Calculated properties

We ran PBE on a sheet of GeCrTe3 and found that its highest spin magnetic moment among all atomic sites is 2.986 Bohr magnetons.

We ran PBEsol on Ga4Sb3As (P-43m) (remark: doubtful) and found that its density of states N(E) averaged over approximately EF ± 0.2 eV is 0.023 states/eV per atom.

When K5Cl4I (P4/mmm) is calculated with PET-MAD-S 1.6 (machine-learned potential), the lowest optical phonon frequency at Γ (imaginary shown as negative) is -48.68 cm-1.

We ran r2SCAN on Ag2InSn (Cmmm) (under biaxial strain of -2% in the (010) plane) and found that its unit cell dimension a is 6.057 angstrom, its b lattice parameter is 8.827 angstrom, its unit-cell edge length c is 3.092 angstrom, its crystal density is 9.027 g/cc, its mean nearest-neighbour (NN) spacing is 3.028 angstrom and its distance from tin to the closest atom in its first coordination shell is 3.028 angstrom.

We ran PBE on a sheet of SnGeSe2 (+1% uniaxial strain along a shortest lattice vector) and found that its unit cell dimension a is 4.149 angstrom, its b lattice parameter is 4.388 angstrom, its mean nearest-neighbour (NN) spacing is 2.626 angstrom, its separation of the outermost nuclei along the surface normal is 2.691 angstrom, its distance from germanium to the closest atom in its first coordination shell is 2.546 angstrom and its distance from Ge to its farthest first-shell neighbor is 2.700 angstrom.

When FePdNiPt (P4/mmm) (under biaxial strain of +2.4% in the (001) plane) is calculated with EAM (force field), the cell volume per atom is 13.1 Å^3/atom.

We ran MACE-MPA-0+D3(BJ) (machine-learned potential) on Sr2PbTiO6 (I4/m) and found that its cell volume per atom is 13.4 Å^3/atom.

When CaAu2Si2 (I4/mmm) (on the lattice of CaNi2Si2) is calculated with SevenNet-l3i5 (machine-learned potential) (remark: without LO-TO splitting), the highest Γ-point phonon frequency is 610 cm-1.

We ran rigid-ion Morse (force field) on ScAlO3 (R-3) (R3 ordering, 57% unlike pairs) and found that its cell volume per atom is 10.0 Å^3/atom. Experiment gives ScAlO3 (Pnma) a volume of 9.30 Å³/atom (293 K, diffraction).

When ThSbSe (P4/nmm) is calculated with r2SCAN+SOC, the enthalpy of formation is -1.45 eV per atom.

When Ge4SSe3 (Pm) (uniaxial [100] strain of +2%) is calculated with PBEsol0, the calculated bandgap is 2.05 eV. Experimentally, GeS0.25Se0.75 (alloy, Pnma) has a band gap of 1.27 eV (nanostructure, diffuse reflectance).

When ZrGeO4 (Cmmm) (uniaxial [100] strain of +1%) is calculated with HSE06@PBE, the calculated bandgap is 3.19 eV.

We ran r2SCAN+rVV10 on PtSeTe (P3m1) (2 GPa) and found that its cell volume per atom is 21.9 Å^3/atom.

When SnO2 (P3221) is calculated with LDA, the crystal density is 5.686 g/cc, the mean nearest-neighbour (NN) spacing is 1.947 angstrom, the unit cell dimension a is 5.013 angstrom, the unit-cell edge length c is 6.066 angstrom and the mean distance between the tin site and the 4 closest atoms is 1.956 angstrom. Experiment gives SnO2 (phase not stated) a density of 6950 kg/m³ (tetragonal).

We ran PET-OMAD-S (machine-learned potential) on Si3C2Ge (P3m1) and found that its B0 is 141 GPa.

When ZnSnPAs (I212121) is calculated with r2SCAN, the conduction-band effective mass is 0.06 m_e.